DFT results

CsZnP (space group P63/mmc, No. 194) / r²SCAN / electron effective mass: 0.37 electron masses
Ga3P2As (space group Imm2, No. 44) / PET-MAD-S 1.6 (machine-learned potential) / formation energy: -0.49 eV per atom
MgCd2S2Te (space group P3m1, No. 156), biaxially strained by +3% in the (0001) plane / r²SCAN (remark: without LO-TO splitting) / highest zone-center phonon: 295 cm⁻¹
Ba2LaTaO6 (space group C2/m), -2% biaxial strain in the (001) plane / LDA / energy relative to the unstrained cell: 7.357 meV/atom / mean in-plane stress, positive in tension: -3.691 GPa
Rb2PbZnF6 (space group Fm-3m, No. 225) / HSE06 / computed smallest direct gap: 6.295 eV
AgAu2TeSe3I (space group Cm, No. 8), uniaxial strain ε = +3% along [001] / HSE06 / computed smallest direct gap: 1.512 eV
Mo2RhNi (space group I4/mmm) / optPBE-vdW / volume: 14.1 Å³ per atom
Ti8Mg3Cd (space group C2/m) / PET-MAD-S 1.6 (machine-learned potential) / volume: 18.6 Å³ per atom
PbGe3O8 (space group P2/m) / PBEsol / lowest optical phonon at the zone centre (negative if imaginary): 101.0 cm⁻¹ / mean lattice thermal conductivity at 300 K: 12.07 W/(m K) / mean lattice thermal conductivity at 300 K with a single isotope of each element: 12.21 W/(m K)
Bi4Te3O4 (space group Amm2) / SevenNet-l3i5 (machine-learned potential) / volume: 22.2 Å³ per atom
AgAuIn4 (space group P4/mmm, No. 123) / PET-OMAD-S (machine-learned potential) / volume: 23.4 Å³ per atom
Sc2HfRu2 (space group P-3m1) / MACE-MPA-0 (machine-learned potential) / bulk modulus: 107 GPa
L10 PdCu (space group P4/mmm) / HSE06 / formation energy: -0.22 eV per atom; vs experimental value: PdCu (Pm-3m): formation enthalpy -25.3 kJ/mol
NaAgO2 (space group C2/c, No. 15) / HSE06 / computed band gap: 2.83 eV
HfTiSe2Te2 (space group P3m1), -2% biaxial strain in the (0001) plane / optB88-vdW / density of states within about 0.2 eV of the Fermi level: 0.324 states/eV per atom / energy relative to the unstrained cell: 7.872 meV/atom / mean in-plane stress, positive in tension: -2.245 GPa
wolframite-type magnesium molybdate, at a pressure of 6 GPa / MACE-MPA-0 (machine-learned potential) / volume: 10.9 Å³ per atom; vs experimental value: MgMoO4 (C2/m) at ambient pressure: volume 13.23 Å³/atom (293 K, diffraction)
Sr3SeTe2 (space group P-3m1, No. 164) / PBEsol / elastic Debye temperature: 226.2 K
CsYSnCl6 (space group P312, No. 149), biaxially strained by -2.25% in the (0001) plane / PBEsol / computed smallest direct gap: 3.965 eV
Fr2TlInI6 (space group Fm-3m, No. 225) / PBEsol / formation energy: -1.10 eV per atom
ZnAg (space group P4/nmm, No. 129) / r2SCAN+D4 (remark: doubtful) / mean Fermi velocity: 11.81 10⁵ m/s
Lu2AgSn (space group Fm-3m) / rev-vdW-DF2 / volume: 23.6 Å³ per atom
stannite CZGeSe, [001], [100] shear strain component = +5.4% / CAM-B3LYP / computed smallest direct gap: 3.322 eV / energy relative to the unstrained cell: 9.077 meV/atom / shear stress: 2.401 GPa; vs experimental value: unstrained Cu2ZnGeSe4 (I-4): band gap 1.38 eV (powder, diffuse reflectance)
NaLiSrSe2 (space group P3m1, No. 156) / HSE06 / volume: 25.8 Å³ per atom
Cu5Si (space group R32) / r2SCAN+SOC / formation energy: -0.05 eV per atom
Cr3Si (space group Pm-3n), -3.6% biaxial strain in the (001) plane, other dimensions held / r²SCAN / computed band gap: 0.00 eV; vs experimental value: unstrained Cr3Si (A15, Pm-3n): band gap 0 eV (metallic, no gap)
Si5Se7 (space group C2/m) / SOGGA11 / density of states within about 0.4 eV of the Fermi level: 0.315 states/eV per atom
NbTiCN (space group P-6m2, No. 187), at the lattice parameters of NbMoCN / HSE12s / computed band gap: 0.00 eV
ordered PrMn2Si1.5Ge0.5 (space group Amm2, No. 38) / PBEsol / density: 6.946 g/cm³ / mean distance to the nearest neighbour: 2.480 Å / lattice constant a: 5.531 Å / lattice constant b: 5.530 Å / lattice constant c: 10.29 Å / mean distance from Si to its 5 nearest neighbours: 2.376 Å
VTa (space group P4/nmm, No. 129), at the lattice parameters of VW / r²SCAN / phonon-limited resistivity at 300 K: 23.7 μΩ cm
Ca2PdNiZn (space group Imm2, No. 44), biaxially strained by +1.5% in the (001) plane / PET-OMat-S (machine-learned potential) / lowest optical phonon at the zone centre (negative if imaginary): 83.44 cm⁻¹
NbSnSSe3 (space group P3m1) / rVV10 / formation energy: -0.46 eV per atom
Nb5Mo (space group Cmmm) / HSE06 / density of states within about 0.2 eV of the Fermi level: 0.853 states/eV per atom